DFT results

HfZrC2 (R-3m) (in the HfTiC2 lattice) was studied in r2SCAN, where its mean distance to the nearest neighbour equals 2.241 Å and its mean distance from the Zr site to its 6 nearest neighbours equals 2.258 Å.
α-MoCl3 (C2/m) (-2.4% biaxial strain in the (001) plane) was studied in rVV10, where its largest spin moment on one atom equals 1.190 μB, its energy relative to the unstrained cell equals 7.875 meV/atom and its mean in-plane stress, positive in tension equals -2.418 GPa.
Ti4Si3C (Fmmm) was studied in PBEsol, where its formation energy equals -0.21 eV/atom.
barium disilicate (C2/m) was studied in PBEsol, where its volume equals 11.3 Å³/atom. As measured, BaSi2O5 (Pnma) has a volume of 15.05 Å³/atom (diffraction).
Within PBEsol, Lu6ZnSnC2 (P4/mmm) is found to have a volume of 20.6 Å³/atom.
Within PBEsol, Hf3CN2 (I4/mmm) is found to have a lattice constant a of 3.198 Å, a lattice constant c of 13.64 Å, a density of 13.70 g/cm³ and a mean distance to the nearest neighbour of 2.251 Å.
Within MACE-MPA-0 (machine-learned potential), Be3ZnO4 (I-42m) is found to have a shear modulus (Hill average) of 101.8 GPa, a Young's modulus (Hill average) of 257.1 GPa, an elastic constant C11 of 275.9 GPa, an elastic constant C12 of 140.0 GPa, an elastic constant C13 of 139.6 GPa and an elastic constant C33 of 236.2 GPa.
Si5CGe4 (I-4m2) (biaxially strained by +1% in the (001) plane) was studied in GFN1-xTB (tight binding), where its energy relative to the unstrained cell equals 1.744 meV/atom and its mean in-plane stress, positive in tension equals 1.419 GPa.
Within HSEsol, Ba3HfTi2O9 (P4mm) is found to have a calculated smallest direct gap of 3.301 eV.
Cu12Sn3Sb (Pmm2) was studied in PBEsol, where its volume equals 13.9 Å³/atom.
Sn2F3I (Cmcm) was studied in PBEsol, where its volume equals 21.7 Å³/atom. As measured, it has a volume of 22.97 Å³/atom (diffraction).
CoPtGeSi (Pm) (biaxially strained by -1.5% in the (001) plane) was studied in PBE, where its density of states within about 0.2 eV of the Fermi level equals 0.216 states/eV per atom, its energy relative to the unstrained cell equals 6.003 meV/atom and its mean in-plane stress, positive in tension equals -4.501 GPa.
Within PBE, TeSe (C2) (C2 order with 100% unlike pairs) (remark: doubtful: it includes the strain energy of another functional's geometry) is found to have a formation energy of 0.01 eV/atom.
zirconium titanate (Cm) (biaxially strained by -2.4% in the (010) plane) was studied in rigid-ion Morse (force field), where its volume equals 13.2 Å³/atom.
Hf3TiN2 (Cc) was studied in LDA, where its density of states within about 0.4 eV of the Fermi level equals 0.486 states/eV per atom.
AlBi2FeO6 (R3) was studied in PET-OMat-S (machine-learned potential), where its elastic constant C44 equals 47.73 GPa, its Poisson's ratio (Hill average) equals 0.292, its longitudinal speed of sound in a polycrystal equals 4.826 km/s, its transverse speed of sound in a polycrystal equals 2.614 km/s and its elastic Debye temperature equals 377.9 K.